Simulation summary

MS2 gives Na2Mg(CO3)2 [R-3] an atomic volume of 10.3 Å³ per atom. As measured, it has a volume of 10.54 Å³/atom (diffraction).
DFT-r2SCAN predicts that LiClO4 [Pnma] has an atomic volume of 11.8 Å³ per atom. Measurements on it find a volume of 11.91 Å³/atom (173 K, diffraction).
BLYP gives β-GaS (remark: it relaxed far from the starting structure) an atomic volume of 37.9 Å³ per atom. As measured, it has a volume of 21.57 Å³/atom (diffraction).
vdW-DF2 gives CsCl-type ScAu an atomic volume of 21.2 Å³ per atom. Experimentally, it has a volume of 19.14 Å³/atom (diffraction).
DFT-r2SCAN predicts that monoclinic Pb₂O₃ [P2₁/c] has an atomic volume of 15.6 Å³ per atom. In experiments on it, the volume is 15.28 Å³/atom (diffraction).
rev-vdW-DF2 gives monoclinic NaVSi₂O₆ [C2/c] an atomic volume of 10.8 Å³ per atom. Experiment gives NaVSi2O6 (C2/c) a volume of 10.67 Å³/atom (296 K, diffraction).
BEEF-vdW gives cubic Eu₃S₄ [I4̄3d] an atomic volume of 23.4 Å³ per atom. Measurements on it find a volume of 22.14 Å³/atom (diffraction).
r2SCAN+D4 predicts that vacancy-ordered layered perovskite Cs₃Bi₂Br₉ has an atomic volume of 38.8 Å³ per atom. As measured, it has a volume of 38.79 Å³/atom (diffraction).
DFT (LDA) gives InCl3 [C2/m] an atomic volume of 24.9 Å³ per atom.
SCAN gives monoclinic KSi₂P₃ [C2/c] an atomic volume of 22.4 Å³ per atom. In experiments on it, the volume is 22.44 Å³/atom (296 K, diffraction).
optB88-vdW gives rock salt LaS an atomic volume of 25.4 Å³ per atom. In the lab, it shows a volume of 24.24 Å³/atom (diffraction).
DFT-HSE06 predicts that tetragonal CeRu₂Si₂ [I4/mmm] has an atomic volume of 17.3 Å³ per atom. Experiment gives it a volume of 17.15 Å³/atom (diffraction).
DFT-PBE predicts that triclinic Pb₂V₂O₅(SeO₃)₂ [P1̄] has an atomic volume of 14.9 Å³ per atom. Measurements on it find a volume of 14.04 Å³/atom (293 K, diffraction).
PBE+D3 predicts that AlSb has an atomic volume of 29.1 Å³ per atom. As measured, AlSb (F-43m) has a volume of 28.86 Å³/atom (diffraction).
DFT-HSE06 gives alpha-P₄S₃ an atomic volume of 31.4 Å³ per atom. Measurements on P4S3 (Pnma) find a volume of 24.29 Å³/atom (diffraction).
optB86b-vdW predicts that L12 ScPt3 [Pm-3m] has an atomic volume of 15.8 Å³ per atom. Measurements on it find a volume of 15.45 Å³/atom (diffraction).